Within PET-MAD-S 1.6 (machine-learned potential), In2GaAsSb2 in C2 (C2 order with 56% unlike pairs) is found to have a highest zone-centre vibration of the computed cell of 165.0 cm⁻¹ and an energy relative to the Imm2 order of -3.079 meV/atom.
Within PET-OMat-S (machine-learned potential), GeSc2Se2Te2 in C2 is found to have a highest zone-centre vibration of the computed cell of 260.4 cm⁻¹ and an energy relative to the Imm2 order of -3.015 meV/atom.
O8 Si2 Sn1 Ti1 in Pmmn was studied in rigid-ion Morse (force field), where its highest zone-centre vibration of the computed cell equals 998.9 cm⁻¹ and its energy relative to the Immm order equals 16.12 meV/atom.
Within rigid-ion Morse (force field), ordered Sn₀.₂₅Si₀.₇₅O₂ in Immm is found to have a highest zone-centre vibration of the computed cell of 1022 cm⁻¹ and an energy relative to the Cmmm order of -2.948 meV/atom.
Within SevenNet-0 (machine-learned potential), Au1 Fe1 O1 S1 in Cmme is found to have a highest zone-centre vibration of the computed cell of 291.4 cm⁻¹.
Ca1 Cd1 O2 in P4/mmm was studied in MACE-MPA-0 (machine-learned potential), where its highest zone-centre vibration of the computed cell equals 370.4 cm⁻¹.
Mn2AuZn in P4/mmm was studied in SevenNet-l3i5 (machine-learned potential) (remark: doubtful: it relaxed to a cell whose proportions differ from the given one's by over 8%), where its highest zone-centre vibration of the computed cell equals 219.8 cm⁻¹.
Within DFT (PBE), Nb (niobium metal) in I4/mmm (remark: doubtful) is found to have a highest zone-centre vibration of the computed cell of 216.2 cm⁻¹.
Within DFT (PBEsol), YNbO₄ (yttrium niobate) in Pnna (fixed BiNbO₄ cell) is found to have a highest zone-centre vibration of the computed cell of 790.6 cm⁻¹.
MgTiO₃ (magnesium metatitanate) in I4/mcm was studied in DFT (PBE), where its highest zone-centre vibration of the computed cell equals 859.8 cm⁻¹.
Within SevenNet-0 (machine-learned potential), ordered BaSi₁.₅Ge₀.₅ in C222₁ is found to have a highest zone-centre vibration of the computed cell of 341.4 cm⁻¹ and an energy relative to the Imm2 order of -10.14 meV/atom.
Within MACE-MPA-0 (machine-learned potential), TlGaTeSe in Ama2 is found to have a highest zone-centre vibration of the computed cell of 227.5 cm⁻¹ and an energy relative to the Ima2 order of 0.287 meV/atom.
ordered Hf₀.₂₅Zr₀.₇₅O₂ in C2/c was studied in MACE-MPA-0 (machine-learned potential), where its highest zone-centre vibration of the computed cell equals 682.6 cm⁻¹ and its energy relative to the P-4m2 order equals -0.693 meV/atom.
WMoO6 in C2/m was studied in DFT (PBE), where its highest zone-centre vibration of the computed cell equals 991.5 cm⁻¹ and its energy relative to the Cmm2 (form 1) structure equals 72.75 meV/atom.
Within DFT-LDA, a sheet of CdO (-2.4% biaxial strain in its plane) is found to have a highest zone-centre vibration of the computed cell of 544.9 cm⁻¹.
O6 Pb1 Sn1 Sr1 Ti1 in P4/nmm was studied in DFT (PBE), where its highest zone-centre vibration of the computed cell equals 808.1 cm⁻¹ and its energy relative to the F-43m order equals 11.26 meV/atom.
Within DFT (PBE), rhombohedral Sb in R-3m is found to have a highest zone-centre vibration of the computed cell of 149.8 cm⁻¹.
Cu1 Ni2 Sn1 in P4/mmm (P4/mmm configuration, 67% heteroatomic pairs) was studied in PET-OMat-S (machine-learned potential), where its highest zone-centre vibration of the computed cell equals 248.5 cm⁻¹ and its energy relative to the Fm-3m order equals 61.65 meV/atom.
Sn3SiO8 in Pmm2 was studied in rigid-ion Morse (force field), where its highest zone-centre vibration of the computed cell equals 929.0 cm⁻¹ and its energy relative to the Immm order equals 6.946 meV/atom.
Within PET-OMat-S (machine-learned potential), MnTe (manganese(II) telluride) in R3̄m is found to have a highest zone-centre vibration of the computed cell of 184.5 cm⁻¹.
Co1 Li2 Ni1 O4 in I4̄m2 was studied in MACE-MPA-0 (machine-learned potential), where its highest zone-centre vibration of the computed cell equals 404.7 cm⁻¹ and its energy relative to the Imma (form 1) structure equals 32.91 meV/atom.
Within SevenNet-0 (machine-learned potential), O6 Ru1 Sn1 Sr2 in P4/mbm is found to have a highest zone-centre vibration of the computed cell of 712.1 cm⁻¹ and an energy relative to the I4/m order of -36.65 meV/atom.
Sc1 Si1 Zn1 in P6̄m2 (fixed ScAuSi cell) was studied in PET-OMat-S (machine-learned potential), where its highest zone-centre vibration of the computed cell equals 301.4 cm⁻¹.
Within SevenNet-0 (machine-learned potential), Sn2 Y1 in Cmce is found to have a highest zone-centre vibration of the computed cell of 145.3 cm⁻¹.
NaCrO₂ (sodium chromite) in C2/m was studied in r2SCAN meta-GGA, where its highest zone-centre vibration of the computed cell equals 583.9 cm⁻¹ and its largest spin moment on one atom equals 2.418 μB.
Within DFT (PBE), B1 zinc(II) oxide is found to have a highest zone-centre vibration of the computed cell of 483.8 cm⁻¹.
rhombohedral perovskite potassium niobium oxide was studied in DFT (PBE), where its highest zone-centre vibration of the computed cell equals 862.2 cm⁻¹.
B1 hafnium mononitride was studied in SevenNet-0 (machine-learned potential), where its highest zone-centre vibration of the computed cell equals 345.7 cm⁻¹.
Li1 P1 Se2 in Cc (fixed LiAsSe₂ cell) was studied in DFT (PBE), where its highest zone-centre vibration of the computed cell equals 385.9 cm⁻¹.
Within WC, Ni (nickel) in I4/mmm is found to have a highest zone-centre vibration of the computed cell of 266.8 cm⁻¹ and a largest spin moment on one atom of 0.067 μB. Experiment gives Ni (Fm-3m) an ordered moment of 0.6 μB (for Ni, reduced to saturation at 0 K).
H1 O3 Ta1 in R3̄c was studied in DFT (PBEsol), where its highest zone-centre vibration of the computed cell equals 1256 cm⁻¹.
Within DFT (PBE), MnZnS2 in Cm (+0.5% biaxial strain in the (001) plane) is found to have a highest zone-centre vibration of the computed cell of 312.4 cm⁻¹, a largest spin moment on one atom of 3.907 μB, an energy relative to the unstrained cell of 0.357 meV/atom and a mean in-plane stress, positive in tension of 0.549 GPa.